Simulation summary

With r2SCAN, we obtain for InB6N4As3 [Imm2] (-2.4% biaxial strain in the (010) plane, other dimensions held) a mean distance to the nearest neighbour of 1.792 Å, a shortest distance from In to its first shell of neighbours of 2.101 Å and a longest distance from In to its first shell of neighbours of 2.101 Å.
Calculations on La3CP [Cmcm] with r2SCAN+SOC yield an energy of formation of -0.78 eV/atom.
Calculations on rhombohedral Sc4RhAu2Ga [R-3m] (at 6 GPa) with PET-MAD-S 1.6 (machine-learned potential) yield a volume of 17.6 Å³/atom.
Calculations on orthorhombic HfGe [Immm] with MS2 yield a density of states within about 0.2 eV of the Fermi level of 0.836 states/eV per atom and a mean Fermi velocity of 3.845 10⁵ m/s.
With PBEsol, we obtain for monoclinic Ba5Cd [C2/m] a volume of 50.2 Å³/atom.
With MACE-MPA-0 (machine-learned potential), we obtain for NpFe2 [Fd-3m] an energy of formation of 0.01 eV/atom.
Calculations on hexagonal Hf4B2GeZn [P-6m2] with PBEsol yield an energy of formation of -0.43 eV/atom.
With r2SCAN, we obtain for orthorhombic Y2HfO5 [Cmcm] (+2.4% biaxial strain in the (001) plane, other dimensions held) a mean electron mass of 0.53 m_e.
With PBEsol, we obtain for monoclinic ordered In0.75Ga0.25PO4 [C2] a volume of 9.5 Å³/atom.
With SCAN+rVV10, we obtain for orthorhombic GaSCl [Amm2] (-0.75% biaxial strain in the (001) plane) a hole mass (harmonic mean over directions) of 1.498 m_e, an energy relative to the unstrained cell of 1.246 meV/atom and a mean in-plane stress, positive in tension of -0.817 GPa.
With TASK, we obtain for orthorhombic KNbS3 [Amm2] a calculated smallest direct gap of 1.429 eV.
With rigid-ion Morse (force field), we obtain for cubic BaZrO3 [Pm-3m] (started as Pm-3m) a volume of 14.8 Å³/atom. Experimentally, it has a volume of 14.73 Å³/atom (diffraction).